orthorhombic chromium(III) oxide chloride [Pmmn, No. 59]
functional: rev-vdW-DF2
volume: 15.8 Å³/atom

monoclinic KInSe2 [C2/c, No. 15]
functional: DFT (PBE)
volume: 33.5 Å³/atom
lab value: volume 31.17 Å³/atom (diffraction)

tetragonal iron trigallide [P42/mnm, No. 136]
functional: AM05
volume: 15.4 Å³/atom
lab value: volume 16.12 Å³/atom (diffraction)

Zn3As2 [P42/nmc]
functional: r2SCANh
volume: 20.3 Å³/atom
lab value: volume 20.33 Å³/atom (diffraction)

cubic zinc disulfide [Pa-3, No. 205]
functional: r2SCANh
volume: 17.5 Å³/atom

orthorhombic tantalum nickel sulfide [Cmcm, No. 63]
functional: vdW-DF-cx
volume: 19.3 Å³/atom

ilmenite NaBiO3 [R-3]
functional: DFT (PBE)
volume: 15.1 Å³/atom
lab value: volume 14.31 Å³/atom (diffraction)

AlB2-type CrB2 [P6/mmm]
functional: DFT (LDA)
volume: 7.2 Å³/atom
lab value: volume 7.82 Å³/atom (diffraction)